First-principles data

## K₂NiP₂ in Cmcm
r2SCAN results
atomic volume: 24.4 Å³ per atom
experiment: volume 24.76 Å³/atom (diffraction)